First-principles data

compound	space group	system	theory	remark	calculated Eg^dir [eV]	experiment
rubidium germanium chloride	P2₁/m	(100) facet, t_film = 10.9 Å	HSE06@PBE	-	4.768	bulk RbGeCl3 (P21/m): optical gap = 3.9 eV (powder, UV-visible absorption edge)
TlGa₃Ge₄Te₄	Cm	nanosheet, 2-layer	HSE	doubtful: the step to a band edge, which was taken from another method's bands, may not hold here	0.663	-
Ca₄P₂O	I4/mmm	(100) facet, t_film = 11.1 Å	PBE+D4	-	0.185	-
Bi₄AsTe₄I	C2/m	(010) facet, t_film = 8.7 Å	DFT-LDA	-	0.412	-
Be₃ZnS₂Te₂	R3m	(112̄0) facet, t_film = 3.8 Å	HSE	-	4.141	-
hafnia	Pbca	(001) facet, t_film = 10.1 Å	HSE06@PBE	-	5.184	bulk HfO2 (phase not stated): smallest direct gap = 5.9 eV
2H-tungsten ditelluride	-	nanosheet, 1 monolayer	HSE06@PBE	-	1.512	-
ordered Sn₀.₂₅Ge₀.₇₅	R3m	(112̄0) facet, 6.3-Å-thick slab passivated with hydrogen	r²SCAN+rVV10	-	1.650	-
h-MgO	P63/mmc	(11-20) surface, 7.0 Å film	LAK	-	3.534	bulk MgO (rock-salt, Fm-3m): band gap = 8.0 eV (approximate value)
indium antimonide	-	(110) thin film, ca. 9 Å thick	HSE	-	1.310	-
cadmium mercury selenide (CdHg₂Se₃)	P3m1	(112̄0) facet, t_film = 4.3 Å	HSE	-	2.160	-
ordered Mo₀.₅W₀.₅S₂	Cm	nanosheet, 2-layer	DFT-LDA	-	1.657	bulk Mo0.5W0.5S2 (alloy, P63/mmc): smallest direct gap = 1.92 eV (80 K, reflectance)
Zn2SSe	P3m1	(11-20) surface, 5.9 Å film	GGA-PBE	-	2.455	-
MgCl2	Pmma	-	HSE	-	5.820	MgCl2 (R-3m): band gap = 9.2 eV
zirconium disulfide	Pca2₁	(100) facet, t_film = 9.6 Å	HSE	-	2.230	-
rock-salt barium oxide	Fm3̄m	-	HSE06@PBE	-	3.633	smallest direct gap = 3.98 eV (NaCl type, single crystal, 2 K, direct gap at X point)